Formula & Symmetry & System & expt. & Method & Remark & Result \\
\hline
BaSr$_2$Pd$_2$ & Cmc2$_1$ & (110) surface plane, 13.2 Å film & - & mBEEF & doubtful: it includes the strain energy of another functional's geometry & surface energy σ 0.6 J m-2 \\
Sc4GaC2Sb & P-6m2 & - & - & DFT (LDA) & - & N(E) within ~0.4 eV of E$_F$ 0.461 states/eV per atom \\
VMo & P4/nmm & (101) surface plane, 10.9 Å film & - & DFT (PBEsol) & - & surface energy σ 3.2 J m-2 \\
YPt$_6$Ga & P4/mmm & neutral Pt vacancy (V$_\text{Pt}$) (next to 8 Pt and 4 Y), 32-atom cell & - & DFT (PBEsol) & - & N(E) within ~0.4 eV of E$_F$ 0.596 states/eV per atom \\
KLi$_2$F$_3$ & I4/mmm & (100) surface plane, 7.5 Å film & - & DFT (PBEsol) & - & surface energy σ 0.4 J m-2 \\
TaMnPt$_2$ & I4/mmm & (100) surface plane, 3.9 Å film & - & DFT (LDA) & doubtful: it includes the strain energy of another functional's geometry & surface energy σ 2.9 J m-2 \\
Ti2CoGa & P4/mmm & - & - & DFT (LDA) & - & N(E) within ~0.2 eV of E$_F$ 1.193 states/eV per atom; mean carrier speed at the Fermi energy 1.943 10⁵ m/s \\
Hf$_4$CuGa & P4/mcc & neutral Hf vacancy (V$_\text{Hf}$), 24-atom cell & - & DFT (r2SCAN) & - & mean outward NN displacement Δr around the defect -0.071 angstrom; largest host-atom relaxation distance 1.110 angstrom \\
full-Heusler ScPd$_2$Pb & - & neutral antisite Pb on the Sc sublattice (Pb$_\text{Sc}$), 32-atom cell, from the pure elements & - & PET-MAD-S 1.6 (machine-learned potential) & - & defect formation enthalpy ΔH$_f$ 2.6 eV \\
CsPd$_2$F$_5$ & C2/c & - & - & hybrid DFT (HSE06) & - & N(E) within ~0.4 eV of E$_F$ 0.368 states/eV per atom \\
Sn$_5$Se$_6$ & C2/m & - & - & HISS & - & N(E) within ~0.4 eV of E$_F$ 0.317 states/eV per atom \\
Cr$_2$PdTe$_6$ & - & two-dimensional crystal & - & DFT (PBEsol) & doubtful: the moment doesn't fit the electron count, so bands are partly filled on this k-mesh & calculated electronic gap between occupied and empty levels 0.000 eV \\
MgLa$_2$Zn$_3$In$_4$ & P$\bar{4}$m2 & neutral antisite Zn on the In sublattice (Zn$_\text{In}$) (site 1 of 3), 30-atom cell & - & WC & - & N(E) within ~0.4 eV of E$_F$ 0.376 states/eV per atom \\
orthorhombic CaVO$_3$ & - & (100) surface plane, 5.3 Å film & - & r2SCAN+D3(BJ) & doubtful: it includes the strain energy of another functional's geometry & surface energy σ 1.4 J m-2 \\
2H-molybdenum disulphide & P6$_3$/mmc & Zn incorporated on the Mo sublattice (Zn$_\text{Mo}$), 1 in 18 & - & vdW-DF2 & doubtful: it includes the strain energy of another functional's geometry & energy of substitution 4.5 eV \\
CaCuBi & F$\bar{4}$3m & (110) surface plane, 7.0 Å film & - & DFT (r2SCAN) & - & calculated energy band gap 0.5 eV \\
CsKZnSn & P2$_1$/m & neutral Sn self-interstitial (Sn$_\text{i}$), 32-atom cell, from the pure elements & - & vdW-DF2 & doubtful: it includes the strain energy of another functional's geometry & defect formation enthalpy ΔH$_f$ 1.6 eV \\
Pb$_2$SeTe & Pmn2$_1$ & (100) surface plane, 11.1 Å film & bulk PbSe0.5Te0.5 (alloy, Fm-3m): band gap = 0.3 eV (300 K, optical gap) & HSEsol & doubtful: the cells may differ in a second way, such as a distortion that only some of them made, so their differences needn't come from the stated change & calculated energy band gap 0.9 eV \\
CsRbPdSe$_2$ & Imm2 & (010) surface plane, 15.2 Å film & - & DFT (PBEsol) & - & CBM depth below vacuum 3.4 eV \\
WSSe & Pnnm & - & - & r2SCAN+D3(BJ) & - & volume per atom 19 A^3/atom \\
Hf$_2$ZrSn$_2$S$_{10}$ & Cm & neutral antisite Zr on the Sn sublattice (Zr$_\text{Sn}$) (site 2 of 2), 30-atom cell & - & vdW-DF-cx & - & calculated max. energy gap near E$_F$ 0.363 eV; calculated electronic gap between occupied and empty levels 0.363 eV \\
K$_2$LiSb & Cmcm & neutral Li self-interstitial (Li$_\text{i}$), 32-atom cell, from the pure elements & - & DFT (r2SCAN) & - & defect formation enthalpy ΔH$_f$ 1.0 eV \\
Ru2ZnO6 & P42/mnm & Ir substituting for Ru, 1 in 8 & - & rVV10 & doubtful: it includes the strain energy of another functional's geometry & energy of substitution 0.8 eV \\
Ca$_2$TiRh$_4$As$_3$ & P$\bar{4}$m2 & - & - & HSEsol & - & N(E) within ~0.4 eV of E$_F$ 0.411 states/eV per atom \\